1. Ga2Si5N8 (Pm): r²SCAN V/N 10.4 A^3/atom
2. Bi2 S2 Te1 (R3m): HSE06+D3 V/N 27.4 A^3/atom
3. Na7 O16 P5 (P1): r²SCAN+rVV10 V/N 13.7 A^3/atom
4. Al3 La1 Pd1 (I4mm): r²SCAN V/N 20.4 A^3/atom
5. F13 Na14 (Fm-3m): r²SCAN V/N 12.8 A^3/atom
6. La2Zn5Sn (Cmcm): r²SCAN+rVV10 V/N 21.3 A^3/atom [measured: volume 21.76 Å³/atom (200 K, diffraction)]
7. rock salt SnSb (Fm-3m): r²SCAN+rVV10 V/N 28.4 A^3/atom [measured: volume 28.79 Å³/atom (diffraction)]
8. P2 Pm1 Ru2 (I4/mmm): r²SCAN V/N 16.2 A^3/atom
9. C2 Mg1 N2 S2 (Pm): r²SCAN V/N 17.4 A^3/atom
10. In8 Mg1 Sr1 (P4/m): r²SCAN V/N 26.6 A^3/atom
11. Cl3 K1 (C2/m): r²SCAN+rVV10 V/N 31.4 A^3/atom
12. Ho1 I1 O4 (Pca21): r²SCAN+D4 V/N 13.7 A^3/atom